DFT results

SnO [Pmn2_1], freestanding sheet, 2L
functional: PBE+D3(BJ)
calculated smallest direct gap: 2.287 eV
experiment: bulk SnO (P4/nmm): smallest direct gap = 2.27 eV

AlCu, (100) thin film, roughly 11 Å in thickness, outermost Al sites occupied by Sn
functional: PBEsol
work function: 4.17 eV

ZrSiTe [P4/nmm], (100) face, film 3.7 angstroms in thickness
functional: PBE
remark: doubtful: it includes the strain energy of another functional's geometry
surface energy: 0.86 J/m²

CdMg3SeS3 [Pmm2]
functional: PBEsol
calculated band gap: 1.97 eV

Cd5S2Se2Te [I-4m2]
functional: PBEsol
formation energy: -0.53 eV per atom

Co2Cu [C2/m], (001) surface, 11.3 Å film
functional: LDA
work function: 4.67 eV

Bi7Sb [Pm], middle one of the dopant pairs
functional: LDA
remark: doubtful: it includes the strain energy of another functional's geometry
interaction energy of the pair (negative for attraction): -0.012 eV

HfSnSi2O8 [I-4m2], neutral Si vacancy (site 1 of 2), 36-atom cell, from the pure elements
functional: PBE
formation energy: 14.69 eV

SiAl2 [P-3m1]
functional: r2SCAN
density of states within about 0.2 eV of the Fermi level: 0.373 states/eV per atom
mean Fermi velocity: 14.32 10⁵ m/s

TiO2-II, (001) face, film 7.4 angstroms in thickness
functional: PBE
ionization potential: 6.63 eV
experiment: TiO2 (P42/mnm): ionisation energy = 7.57 eV (single crystal, (001) face, UPS work function plus XPS valence-band edge)

ordered W0.5Mo0.5S2 [Pmmn]
functional: CHGNet 0.3.0+D3(BJ) (machine-learned potential)
volume: 17.6 Å³ per atom

ordered Cd0.5Zn0.5Te [P-4m2], neutral Zn vacancy defect, supercell size: 32 atoms
functional: PBEsol
calculated widest gap near the Fermi level: 0.944 eV
calculated gap between filled and empty levels: 0.000 eV

CuSnO2 [P4mm], freestanding sheet, 1 ML
functional: rev-vdW-DF2
work function: 5.32 eV

In2AlSb3 [P3m1], (11-20) surface, 9.0 Å film
functional: LDA
surface energy: 0.55 J/m²

CdMgZn4Se6 [P3m1]
functional: HSE03
calculated band gap: 2.18 eV

epsilon-GaTe, substitutional Pb impurity at the Ga site (site 1 of 2), 1 of 16 replaced
functional: LDA
remark: doubtful: the moment doesn't fit the electron count, so bands are partly filled on this k-mesh
net spin moment of the cell: 0.681 μB
largest spin moment on one atom: 0.079 μB

NbMoSe4 [Pmma]
functional: r2SCAN+D3(BJ)-ATM
remark: doubtful
density of states within about 0.4 eV of the Fermi level: 0.464 states/eV per atom

zircon-type BNbO4, (110) face, film 6.7 angstroms in thickness
functional: PBEsol
calculated smallest direct gap: 2.703 eV

TiP-type ZrAs, neutral Zr vacancy defect, supercell size: 32 atoms
functional: PBE
density of states within about 0.4 eV of the Fermi level: 0.410 states/eV per atom

zinc-blende InAs [F-43m], (110) surface, 10.9 Å film
functional: LDA
ionization potential: 4.96 eV
experiment: ionisation energy = 5.31 eV (single crystal, (110) face, 2.5e+15 carriers per cm³, 300 K, photoelectric emission)

PdPtSi2 [Pmn2_1], (100) face, film 7.2 angstroms in thickness
functional: PBE
work function: 4.78 eV

L12 Fe3Pd, (111) face, film 6.5 angstroms in thickness
functional: PBE
surface energy: 1.84 J/m²

AgIn [P-6m2]
functional: PW91
density of states within about 0.4 eV of the Fermi level: 0.319 states/eV per atom

CoFe [Cmmm], (100) face, film 8.3 angstroms in thickness
functional: LDA
density of states within about 0.2 eV of the Fermi level: 1.149 states/eV per atom
spin polarisation near the Fermi level: -62.15 %
largest spin moment on one atom: 2.769 μB